Simulation summary

We ran DFT (r2SCAN) on LiNi2Al3 intermetallic [P-3m1] and found that its calculated density is 4.69 g/cc, its decomposition energy (negative if stable) is 4 meV per atom, its atomization energy per atom is 4.15 eV atom⁻¹ and its density of states at the Fermi level is 0.25 per eV per atom.
We ran G₀W₀@r2SCAN on Th(CN2)2 [I4/mcm] (start: r²SCAN) and found that its minimum direct G0W0 band gap (r2SCAN starting point) is 3.65 eV and its direct QP gap minus fundamental QP gap (G_0W_0 from r2SCAN) is 0.07 eV.
When half-Heusler VRuSb is calculated with DFT (r2SCAN), the coherence fraction κ_C/(κ_P + κ_C) at 300 K from r2SCAN BTE calculations is 0.0 %, the r2SCAN Boltzmann-transport lattice thermal conductivity anisotropy (highest/lowest direction) at 300 K is 1.00, the lattice thermal conductivity along the least conductive direction at 300 K (BTE, r2SCAN) is 16.76 W m-1 K-1, the ⟨Γ/ω⟩ (phonon BTE, r2SCAN, 300 K) is 0.6 %, the largest principal value of the r2SCAN BTE lattice thermal conductivity tensor at 300 K is 16.76 W m-1 K-1 and the phonon mean free path at 50% cumulative lattice thermal conductivity at 300 K (BTE, r2SCAN) is 65.3 nm.
When LaNiAsN [P4/nmm] is calculated with DFT (r2SCAN), the calculated density is 7.46 g/cc, the atomization energy per atom is 5.08 eV atom⁻¹ and the density of states at the Fermi level is 0.332 per eV per atom.
When SrCaPd2 [Fm-3m] is calculated with r2SCAN, for the best-conducting or the mean polarisation, the lowest plasmon energy for the most conductive or the average polarisation is 9.53 eV.
We ran DFT (r2SCAN) on Ba2Tl3Ga [P2/m] and found that its net magnetization is 0.0 Bohr magnetons per atom.
We ran hybrid DFT (HSE06) on In2GeSiO6 [P312] and found that its ΔE_f is -1.9 eV atom⁻¹.
We ran DFT (r2SCAN) on LaAuSiH [P-3m1] and found that its volume is 18 Å3/atom.
We ran hybrid DFT (HSE06) on SbCl4F [I-4] and found that its computed minimum direct energy gap is 2.83 eV.
We ran DFT (r2SCAN) on 2H-LiNbSe2 and found that its volume is 18 Å3/atom.
We ran DFT-PBEsol on NiAs-type ScTe [P63/mmc] and found that its volume is 25 Å3/atom.
When Pb2O(CO3) [P212121] (gap: HSE06, wavelength: 589, thickness: 500) is calculated with r2SCAN+rVV10 with independent particles and HSE06's gap, at 589 nm, the sub-direct-gap refractive index n(589 nm) is 2.16 and the Δn at 589 nm (for hν < direct E_g) is 0.153.
When PbGe2Br3Cl3 [P3] is calculated with optB86b-vdW, the net magnetization is 0.0 Bohr magnetons per atom.
We ran r2SCAN+rVV10 on Sc2Ta4O2Se11 [C2/m] and found that its net magnetization is 0.0 Bohr magnetons per atom.
We ran PBE0 on orthorhombic cesium strontium chloride [Pnma] and found that its DFT-PBE0 energy gap E_g is 7.50 eV.
We ran r2SCAN+U on CoSb2O6 (cobalt antimonate) [P-31m] and found that its calculated density is 6.32 g/cc and its decomposition energy (negative if stable) is 82 meV per atom.
When CdSb2S3Br2 [P-3m1] is calculated with r2SCAN+rVV10, the calculated density is 4.86 g/cc, the decomposition energy (negative if stable) is 59 meV per atom and the atomization energy per atom is 2.93 eV atom⁻¹.
We ran BEEF-vdW on MgMoO4 (magnesium molybdate) [P-42_1m] and found that its net magnetization is 0.0 Bohr magnetons per atom.
When HfNF [Pmmn] is calculated with r2SCAN+D4, the ΔE_f is -2.8 eV atom⁻¹.
We ran r2SCAN+U on the nickel manganese oxide Ni3MnO4 [Pm-3m] and found that its net magnetization is 0.0 Bohr magnetons per atom.
When SbSeBr (antimony selenobromide) [Pnma] is calculated with HSE06+D3, the volume is 27 Å3/atom.
When the potassium bismuth vanadium oxide KBi2VO6 [R3] is calculated with DFT (r2SCAN), the computed energy band gap is 1.9 eV.
We ran DFT (r2SCAN) on Li3NbO4 (lithium orthoniobate) [Pmn2_1] and found that its ε_s is 7. Experimentally, Li3NbO4 (I-43m) has a static permittivity of 15.8 (ceramic, at microwave frequency, sintered at 930 C for 2 h).
We ran DFT (r2SCAN) on the sodium silver fluoride NaAgF4 [C2/m] and found that its volume is 14 Å3/atom. Experimentally, NaAgF4 (I4/mcm) has a volume of 13.50 Å³/atom (diffraction).